Simulation summary

| Formula | Space group | System | Theory | E<sub>form</sub> [eV per atom] | observed |
|---|---|---|---|---|---|
| monoclinic Mg<sub>5</sub>Ru | C2/m | - | r2SCAN | -0.01 | - |
| ZrGeTe4 | Cmc21 | - | rev-vdW-DF2 | -0.52 | - |
| Y3GaO6 | Cmc21 | - | r2SCAN | -3.45 | - |
| triclinic Ga<sub>2</sub>(C<sub>8</sub>H<sub>22</sub>N<sub>2</sub>)(PO<sub>4</sub>)<sub>2</sub>F<sub>2</sub> | P-1 | no spin | r²SCAN+D4 | -0.91 | - |
| Ca6Al7O16 | I-43d | - | r2SCAN | -3.27 | - |
| monoclinic Li<sub>5</sub>TaO<sub>5</sub> | C2/m | - | r2SCAN | -2.53 | - |
| hexagonal Tb<sub>2</sub>NiSi<sub>3</sub> | P6/mmm | - | r2SCAN | -0.91 | - |
| tetragonal BaAu<sub>2</sub>Sn<sub>2</sub> | P4/nmm | - | r²SCAN+rVV10 | -0.65 | - |
| orthorhombic KAuSe | Cmcm | - | r²SCAN+rVV10 | -0.80 | - |
| SrBiO3 | P21/c | - | r²SCANh | -1.96 | - |
| half-Heusler YPdSb | F-43m | - | r2SCAN | -1.24 | - |
| tetragonal HfTiCu | P4/nmm | - | r2SCAN | -0.12 | - |
| monoclinic Pd<sub>5</sub>Au<sub>2</sub> | C2/c | - | r2SCAN | -0.02 | - |
| hexagonal Bi<sub>2</sub>Ge<sub>2</sub>Te<sub>5</sub> | P-3m1 | - | rev-vdW-DF2 | -0.16 | formation enthalpy = -0.2418 eV/atom (powder, 298 K, EMF of concentration cells) |
| rhombohedral Rb<sub>2</sub>W(O<sub>2</sub>)<sub>4</sub> | R-3c | - | r²SCANh | -1.21 | - |
| TaReSi | P-62m | - | r²SCAN+rVV10 | -0.53 | - |
| tetragonal Cu<sub>2</sub>InAlS<sub>4</sub> | I-4 | - | r2SCAN | -0.80 | - |
| Ag3Cd2 | C2/m | - | r2SCAN | -0.06 | - |
| TbDy2Pd | Pnma | - | r2SCAN | -0.51 | - |
| orthorhombic La<sub>2</sub>PtCu<sub>3</sub> | Fmmm | - | r2SCAN | -0.51 | - |
| trigonal Mn<sub>6</sub>Co<sub>5</sub>Ge | P3m1 | - | r2SCAN | -0.18 | - |
| sillimanite (Al<sub>2</sub>SiO<sub>5</sub>) | Pnma | - | r²SCAN+rVV10 | -3.25 | formation enthalpy = -2587.8 kJ/mol (sillimanite, 298 K, adjusted within uncertainties for consistency among polymorphs, calorimetry and phase equilibria) |
| oP10-FeB<sub>4</sub> | - | - | r2SCAN | -0.09 | - |
| orthorhombic Tm<sub>3</sub>Ru | Pnma | - | r2SCAN | -0.41 | - |
| barite (BaSO<sub>4</sub>) | - | - | r2SCAN | -2.45 | formation enthalpy = -1473.2 kJ/mol (298 K) |
| CuBTeS | Cc | - | r2SCAN | -0.10 | - |
| HgNiF6 | R-3 | - | r²SCAN+U | -1.61 | - |
| orthorhombic CaGaO(BO<sub>3</sub>) | Ccc2 | - | r2SCAN | -2.71 | - |
| rhombohedral Mn<sub>3</sub>CoSi<sub>4</sub> | R3 | - | OFR2 | -0.45 | - |
| monoclinic TiNb<sub>4</sub>Se<sub>2</sub>S<sub>2</sub> | C2/m | - | r2SCAN | -0.98 | - |
| tetragonal CaCdSi<sub>2</sub>P<sub>4</sub> | I-4 | - | r²SCANh | -0.49 | - |
| orthorhombic MgZnS<sub>2</sub> | Pmn2<sub>1</sub> | - | r2SCAN | -1.30 | - |